Relaxed structures from a DFT study of 2H-MoSe2 (P63/mmc) with O on 6.25% of the Se sites (2.0×10²¹ cm⁻³); bulk layered crystal, periodic array of neutral dopants, at the undoped r2SCAN+rVV10 lattice

They can include metastable forms, forms that only their symmetry keeps from distorting, and reference structures, such as a clean host or a free molecule. Many lattices were held, and may come from another functional.

A doped cell (Mo8Se15O), relaxed in r2SCAN+rVV10 on the undoped crystal's lattice:
{"group": "P3m1", "cell": {"a": 6.611, "c": 13.093}, "sites": [["Mo", "1a", 0, 0, 0.2519], ["Mo", "1b", "1/3", "2/3", 0.7486], ["Mo", "3d", 0.0175, 0.5087, 0.2504], ["Mo", "3d", 0.3334, 0.1667, 0.7479], ["O", "1b", "1/3", "2/3", 0.3294], ["Se", "1a", 0, 0, 0.6211], ["Se", "1a", 0, 0, 0.8749], ["Se", "1b", "1/3", "2/3", 0.114], ["Se", "3d", 0.001, 0.5005, 0.6212], ["Se", "3d", 0.3343, 0.1672, 0.378], ["Se", "3d", 0.3379, 0.1689, 0.1268], ["Se", "3d", 0.5003, 0.0007, 0.8748]]}
